When C10H4F3NO2S in P21/c (at 4 GPa) is calculated with HSE06+D3(BJ) (remark: doubtful), the directionally averaged hole effective mass (harmonic mean) is 3.963 mₑ. When HgAsN in P3m1, no. 156 is calculated with PBEsol, the calculated band gap E$_{g}$ is 0.00 eV. When GaAlP$_{2}$ in R3m, no. 160 is calculated with revTPSS, the directionally averaged hole effective mass (harmonic mean) is 0.279 mₑ. When Sn$_{2}$H$_{2}$Cl$_{4}$ in P2$_{1}$/c, no. 14 is calculated with HSE06, the calculated smallest direct gap is 4.395 eV and the directionally averaged hole effective mass (harmonic mean) is 1.895 mₑ. We ran PBEsol on Ba$_{3}$V$_{2}$O$_{7}$ in I4/mmm, no. 139 (no spin) and found that its V/N is 13.3 Å^3/atom. We ran MS0 on Pb$_{3}$SSe$_{2}$ in C2/c, no. 15 and found that its calculated band gap E$_{g}$ is 0.56 eV. When C$_{4}$H$_{9}$PO$_{4}$S in Pc, no. 7 is calculated with r²SCAN+rVV10, the calculated smallest direct gap is 4.383 eV. We ran PET-OMAD-S (machine-learned potential) on purple plague (gold dialuminide) and found that its Hill-averaged shear modulus G$_{H}$ is 36.29 GPa, its Hill-averaged Young's modulus is 97.29 GPa, its elastic tensor component C$_{11}$ is 133.2 GPa, its elastic tensor component C$_{12}$ is 85.84 GPa, its elastic tensor component C$_{44}$ is 48.33 GPa and its polycrystalline Poisson's ratio ν (Hill average) is 0.340. When CrPS$_{3}$ in C2/m, no. 12 is calculated with LDA, the net magnetic moment μ is 0.55 μ_B/atom. When manganese disulphide in Fmm2, no. 42 is calculated with HSE06+D3(BJ), the net magnetic moment μ is 1.00 μ_B/atom. When CH4As2O in P-421m (at 3 GPa) is calculated with optB88-vdW, the directionally averaged hole effective mass (harmonic mean) is 1.214 mₑ. We ran PBEsol on Sc$_{2}$RuAu in Fm$\bar{3}$m, no. 225 and found that its bulk elastic modulus is 140 GPa. When Pt4BSi in C2/m is calculated with MACE-MPA-0 (machine-learned potential), the V/N is 14.4 Å^3/atom. When Ta$_{5}$Zr$_{2}$ in I4/mmm, no. 139 is calculated with PET-OMAD-S (machine-learned potential), the formation energy is 0.04 eV/atom. We ran LDA on C5H5Br3GaN in P21/c and found that its V/N is 14.4 Å^3/atom. Experiment gives it a volume of 16.45 Å³/atom (123 K, diffraction). We ran MS2 on AgGa$_{4}$AlSe$_{8}$ in P$\bar{4}$2m, no. 111 and found that its electron effective mass m* is 0.17 mₑ.